With the RPA on the bulk modulus (on r2SCAN's orbitals), we obtain for AuInTe2 in I-42m a bulk modulus K calculated within the RPA of 23 GPa.
Calculations on Ag2HgTeBr2(310) in Cmc2_1 with DFT-r2SCAN yield a specific surface energy of 0.1 J m-2.
With DFT-r2SCAN, we obtain for NbMoC(110) in Fdd2 a workfunction of 3.6 eV.
With DFT-r2SCAN, we obtain for MnRhBe2 in Fm-3m a shear modulus of 103 GPa and a Young's modulus of 258 GPa.
Calculations on K2PtCl6-type potassium hexahydridosilicate with DFT-r2SCAN yield a mass density of 1.60 g/cm^3, a signed distance to the hull of all other phases (positive above) of -84 meV atom⁻¹ and a cohesive energy (E_coh) of 2.52 eV per atom.
Calculations on Sc5Co in C2/m with DFT-r2SCAN yield a volume per atom of 22 Å^3/atom.
Calculations on Sc2ZrTe4 in C2/m with rev-vdW-DF2 yield a mass density of 5.87 g/cm^3, a signed distance to the hull of all other phases (positive above) of 27 meV atom⁻¹ and a DOS at the Fermi level of 0.31 per eV per atom.
With DFT-r2SCAN, we obtain for Ni2Sb3 in R-3c a magnetization M of 0.0 μ_B/atom.
With DFT-r2SCAN, we obtain for ScFe6Sn6 in P6/mmm a site magnetic moment (max.) of 2.70 Bohr magnetons, a spontaneous magnetization of 0.00 T, a magnitude of the spin polarisation P at the Fermi energy of 0.00 % and a min(E_non-FM) − E_FM of -11 meV per magnetic atom.
With DFT-r2SCAN, we obtain for Ni3Cu in Pm-3m a site magnetic moment (max.) of 0.62 Bohr magnetons, a spontaneous magnetization of 0.47 T, a magnitude of the spin polarisation P at the Fermi energy of 62 % and a min(E_non-FM) − E_FM of 52 meV per magnetic atom.
With DFT-r2SCAN, we obtain for CaAgF5(011) in P-1 a specific surface energy of 0.3 J m-2.
When MnGa2Se4 (I-4) is measured, the volume is 24.76 Å³/atom (diffraction). With r2SCAN+rVV10, we obtain for manganese selenogallate in I-4 a volume per atom of 25 Å^3/atom.
With DFT-r2SCAN, we obtain for Sr2Ni8P in Amm2 (remark: the magnetic order is undecided) a site magnetic moment (max.) of 0.59 Bohr magnetons, a spontaneous magnetization of 0.17 T, a magnitude of the spin polarisation P at the Fermi energy of 37 % and a min(E_non-FM) − E_FM of 1 meV per magnetic atom.
With DFT-HSE06, we obtain for Tl2BiSbTe4 in P2/m a calculated smallest direct gap of 0.46 eV.
With DFT-HSE06, we obtain for Bi13O20 in I23 (remark: the magnetic order is undecided) a magnetization M of 0.0 μ_B/atom.
Calculations on Co9Si4B2(001) in I-42m with DFT-r2SCAN yield a specific surface energy of 2.1 J m-2.